crystal, symmetry, system, functional, remark, result, experiment
Ge5Si7, Pmm2, -, r2SCAN, doubtful: it includes the strain energy of another functional's geometry, E_f 0.02 eV per atom, -
GeSiO4, C2221, -, RPBE, -, electron effective mass m* 0.62 m₀, -
Ga3In2Sb5, Imm2, -, PBE+D3, doubtful: it includes the strain energy of another functional's geometry, E_f -0.14 eV per atom, -
BiVS4, P-6m2, -, r2SCAN, -, net magnetic moment μ 0.17 μB per atom, -
TiCuAl2, P4/mmm, -, PBEsol, -, second-order elastic constant C13 88.96 GPa; second-order elastic constant C33 189.0 GPa; second-order elastic constant C44 102.6 GPa; directionally averaged bare plasma frequency 4.510 eV; Drude plasma frequency for light polarized in the basal plane 4.182 eV; intraband plasma energy for polarisation parallel to the c axis 5.103 eV, -
K5LiSe3, P-62m, -, PBEsol, -, theoretical band gap 1.41 eV, -
PbCdPF, P4/nmm, -, r²SCAN+rVV10+SOC, -, second-order elastic constant C44 -29.99 GPa, -
HfZrGe2O8, I-4, -0.8% (001) biaxial strain, PBEsol, -, theoretical E_g^dir 4.054 eV, -
SrHfRu4Si4, C2/m, -1.6% biaxial strain in the (010) plane, RPBE, -, DOS within ~0.2 eV of E_F 0.473 states/eV per atom, -
LiNbO3-type MgSiO3, -, +1.2% (0001) biaxial strain, PBE, -, directionally averaged hole effective mass (harmonic mean) 1.832 m₀; E(ε) − E(0) 3.824 meV atom⁻¹; mean in-plane stress σ_∥ (positive = tensile) 6.197 GPa, -
Sb2RuFeO6, R3, -, PBEsol, -, DOS within ~0.2 eV of E_F 0.655 states/eV per atom; spin polarization near the Fermi level 15.44 %; largest local magnetic moment (spin contribution) 3.570 μ_B, -
Sn5MgO6, P4mm, +1.6% (001) biaxial strain, PBE0@PBE, -, theoretical E_g^dir 2.728 eV, -
CdGa2S4, Fd-3m, uniaxial [001] strain of -1.2%, PBEsol, doubtful, directionally averaged hole effective mass (harmonic mean) 0.665 m₀, "unstrained CdGa2S4 (I-4): hole mass = 0.59 m_e (single crystal, 10 K, analysis of measured exciton spectra)"
HfZr2TiSe8, P2/m, "(100)-plane biaxial strain: +1%, cell clamped out of plane", GFN1-xTB (tight binding), -, DOS within ~0.4 eV of E_F 0.778 states/eV per atom, -
CdHg3Se4, P-43m, -, r2SCAN, -, cell length a 6.180 angstrom; crystal density 7.247 g cm⁻³; ⟨d_NN⟩ 2.669 angstrom; shortest bond length from Se to its first coordination sphere 2.662 angstrom; maximum first-shell bond length around selenium 2.681 angstrom, -
In4S5Se, C2, -, GW (G₀W₀@PBE), "doubtful: the step to a band edge, which was taken from another method's bands, may not hold here", theoretical E_g^dir 0.538 eV, -
GeSi3C4, Amm2, -, PBEsol, -, theoretical band gap 1.26 eV, -
ZnTe, F-43m, +1.5% biaxial strain in the (001) plane, PBEsol, doubtful, static ε_r 11.7, unstrained ZnTe (F-43m): static permittivity = 10.1
SrFeCO2, P4/mmm, -3% uniaxial strain along [001], revTPSS, -, DOS within ~0.2 eV of E_F 0.313 states/eV per atom; spin polarization near the Fermi level -1.86 %; largest local magnetic moment (spin contribution) 1.970 μ_B, -
As2O2Te, R3m, -, rev-vdW-DF2, -, E_f -0.42 eV per atom, -
PbBr2, Cmce, +1% (001) biaxial strain, r2SCAN, -, theoretical band gap 2.85 eV, "unstrained PbBr2 (Pnma): optical gap = 3.93 eV (8 K, two-photon excitation spectroscopy)"
HfSi4C5, Cm, -, PET-MAD-S 1.6 (machine-learned potential), -, incompressibility 201 GPa, -
TeSMo2O12, I4mm, -, PBEsol, -, electron effective mass m* 1.49 m₀, -
SnGeSeTe, R3m, uniaxial [0001] strain of +3%, LDA, -, lowest ω_opt(Γ) (< 0 if imaginary) 67.37 cm-1, -